Computed values

r²SCAN predicts that monoclinic ZnGa6Sn2 (space group C2/m, no. 12) has a V/N of 21.7 Å³/atom. r2SCAN+U gives rhombohedral NiGa2SnO6 (space group R3, no. 146) a V/N of 10.4 Å³/atom. r²SCAN predicts that cubic Tl2UPuO6 (space group Fm-3m, no. 225) has a V/N of 16.2 Å³/atom. r²SCAN gives hexagonal LaMgCo (space group P-62m, no. 189) a V/N of 23.3 Å³/atom. r²SCAN predicts that tetragonal CrMnFeGa (space group I-4m2, no. 119) has a V/N of 13.3 Å³/atom. r²SCAN gives Mg3AuZn2 (space group Cmmm) a V/N of 17.4 Å³/atom. r²SCAN gives Sr2Pd6AuGe (space group C2/m) a V/N of 21.0 Å³/atom. r²SCAN gives tetragonal Ca2Cu4SbAs3 (space group P-4m2, no. 115) a V/N of 18.6 Å³/atom. r2SCAN+rVV10 predicts that monoclinic C6H2O2F4 (space group P2_1/c, no. 14) has a V/N of 10.1 Å³/atom. r²SCAN gives TbAgSn (space group P63mc) a V/N of 23.8 Å³/atom. r2SCAN+rVV10 predicts that HfSe2IBr (space group P-1) has a V/N of 29.6 Å³/atom. r²SCAN predicts that orthorhombic RbNa8Ga3P6 (space group Pnma, no. 62) has a V/N of 23.5 Å³/atom. Measurements on it find a volume of 23.76 Å³/atom (200 K, diffraction).